Computed values

sodium yttrium oxide (NaYO$_2$) (P6$_3$/mmc, no. 194) by MACE-MPA-0 (machine-learned potential) → average volume per atom 14.6 Å^3/atom; vs observed: NaYO2 (C2/c): volume 13.62 Å³/atom (diffraction)
CuAu-ordered CuAlSe2 (P-4m2), -1.6% uniaxial strain along [110] by vdW-DF-cx → average volume per atom 21.3 Å^3/atom; vs observed: unstrained CuAlSe2 (I-42d): volume 21.54 Å³/atom (diffraction)
Ga$_2$B$_2$P$_3$Sb (R3m, no. 160) by r2SCAN → average volume per atom 17.6 Å^3/atom
TeSeO$_6$ (R$\bar{3}$, no. 148), periodic 1/1 multilayer by r2SCAN+rVV10 → average volume per atom 10.3 Å^3/atom
intermetallic Sc$_2$AuIn (P4/mmm, no. 123), pressurized to 1 GPa by PET-OMAD-S (machine-learned potential) → average volume per atom 20.1 Å^3/atom
intermetallic W$_3$Mn (Cmmm, no. 65) by r2SCAN → average volume per atom 15.1 Å^3/atom
Sn$_2$Ge$_2$S$_3$Te (Pm, no. 6) by r2SCAN+rVV10 → average volume per atom 25.0 Å^3/atom
Ba3Mg4O7 (Immm) by PBEsol → average volume per atom 16.2 Å^3/atom